Computed values

[DFT (r2SCAN)] AgAlSiTe4 (I-4): magnetization M = 0.00 μB per atom
[r2SCAN+rVV10] tetragonal Ba2I6Sr (No. 139): static dielectric constant ε_0 = 8.2
[PBEsol with the coupling to phonons] LaZn2 (Imma): Sommerfeld constant γ = 11.28 mJ/(mol K²)
[self-consistent phonons (a learned potential corrected by r2SCAN, on DFT's structure as the potential relaxed it when warm)] orthorhombic Ca3OSi (No. 62): equilibrium volume at 300 K (SCPH, r2SCAN-corrected MLIP) = 21.04 Å^3/atom, degree of anharmonicity at 300 K (SCPH, machine-learned potential corrected to r2SCAN) = 0.23; vs experimental value: volume 20.98 Å³/atom (diffraction)
[r2SCAN+rVV10] orthorhombic P2Tc (No. 58): magnetization M = 0.00 μB per atom
[DFT (r2SCAN)] GaGe3Si6 (I-4m2): theoretical E_g = 0.00 eV
[r2SCAN+rVV10] tetragonal CsGe2Pt2 (No. 139): current spin polarization P (majority minus minority) = 0.0 %, root mean square Fermi velocity = 5.60 10⁵ m/s, lowest Drude plasma frequency in any crystal direction = 1.73 eV, resistivity scaling figure of merit ρ_0 × λ = 24.6 10⁻¹⁶ Ω m², minimum ρλ over the transport axes = 18.1 10⁻¹⁶ Ω m², worst-axis ρλ product = 88.6 10⁻¹⁶ Ω m²
[r2SCAN+rVV10] rhombohedral HgPbSb2Te4 (No. 166): E_form = -0.17 eV per atom